Computed values

MACE-MPA-0 (machine-learned potential) run on CoFe (R-3m) finished: volume = 11.6 Å³ per atom [measured: CoFe (Pm-3m): volume = 11.66 Å³/atom (diffraction)]
r²SCAN run on BaClGe2Hf (Cc), +1.2% [100] uniaxial strain finished: volume = 26.7 Å³ per atom
GGA-PBEsol run on aluminum orthotantalate (Pc) finished: volume = 9.7 Å³ per atom [measured: AlTaO4 (C2/m): volume = 11.73 Å³/atom (diffraction)]
TPSS run on SiSn (P63mc), (0001)-plane biaxial strain: +1% finished: volume = 28.2 Å³ per atom
rev-vdW-DF2 run on MoNbS4 (P-6m2) finished: volume = 18.5 Å³ per atom
PET-OMat-S (machine-learned potential) run on O9SeTe2 (P-3m1) finished: volume = 13.5 Å³ per atom
GGA-PBEsol run on BaP2Pb2 (P-3m1) finished: volume = 29.9 Å³ per atom
GGA-PBE run on MnHI (P63/mmc) finished: volume = 25.9 Å³ per atom
PBE+U run on Cs2Mn2O5Rb4 (C2/m) finished: volume = 25.9 Å³ per atom
RPBE run on CPTiW (R3m) finished: volume = 13.0 Å³ per atom
r²SCAN run on HfNiSi4Ti2 (Pm) finished: volume = 15.2 Å³ per atom
GGA-PBEsol run on hcp Rh (P63/mmc) finished: volume = 13.7 Å³ per atom [measured: Rh (Fm-3m): volume = 13.75 Å³/atom (diffraction)]
DFT-LDA run on BiSb3Se6 (R3m), (0001)-plane biaxial strain: -4.5% finished: volume = 24.8 Å³ per atom
GGA-PBEsol run on Ga2Lu3Mn3Si (P-6), moments aligned ferromagnetically finished: volume = 17.2 Å³ per atom [measured: Ga2Lu3Mn3Si (P-62m): volume = 18.78 Å³/atom (diffraction)]
DFT-LDA run on Cl6InK3 (Fm-3m) finished: volume = 28.9 Å³ per atom [measured: Cl6InK3 (P21/c): volume = 27.65 Å³/atom (295 K, diffraction)]
GGA-PBE run on Ge7Si2Sn (R3m), (0001)-plane biaxial strain: +2.25% finished: volume = 25.1 Å³ per atom